compound	symmetry	system	functional	incompressibility [GPa]	measured
TiNb3Ru8Al4	R-3m, #166	-	PET-OMat-S (machine-learned potential)	219	-
TaNb4N5	P-6m2	-	MACE-MPA-0 (machine-learned potential)	406	-
ScTiIr6B	F-43m, #216	-	MACE-MPA-0 (machine-learned potential)	283	-
Mo3Pd	Pm-3m, #221	cell parameters taken from Mo3Ni	MACE-MPA-0 (machine-learned potential)	344	-
InGaAlP3	P3m1	-	PET-OMAD-S (machine-learned potential)	74	-
YScInN3	Imm2	-	SevenNet-0 (machine-learned potential)	166	-
Zn2SbI	P3m1, #156	-	DFT (LDA)	35	-
cubic PbTiO3	-	-	PW91	179	PbTiO3 (P4mm): bulk modulus 81.56 GPa
beta-CoAl	-	-	DFT-r2SCAN	199	bulk modulus 162 GPa (CsCl type)
Ta2CrC3	Immm	-	SevenNet-0 (machine-learned potential)	296	-
Sn3SSe5	R3, #146	-	PET-OMAD-S+D3(BJ) (machine-learned potential)	46	-
ZnO	Fm-3m	on the lattice of NiO	SevenNet-l3i5 (machine-learned potential)	242	ZnO (Fm-3m): bulk modulus 202.5 GPa (powder, 300 K, high-pressure X-ray diffraction)
YGa3N4	Pm-3m	-	PET-OMAD-S (machine-learned potential)	166	-
Sn2PbSi	R3m	-	RPBE	35	-
NbN	I4_1md, #109	-	DFT (LDA)	354	NbN (hexagonal epsilon-NbN, P63/mmc): bulk modulus 373.3 GPa (ceramic, 300 K, ultrasonic interferometry)
BAlAs2	P-4m2, #115	-	PET-MAD-S 1.6 (machine-learned potential)	87	-